Calculated properties

[vdW-DF3-opt2] CaMg2Bi2 (space group P-3m1), -1.5% biaxial strain in the (0001) plane: average volume per atom = 29.1 Å³/atom [measured: unstrained CaMg2Bi2 (P-3m1): volume 29.57 Å³/atom (173 K, diffraction)]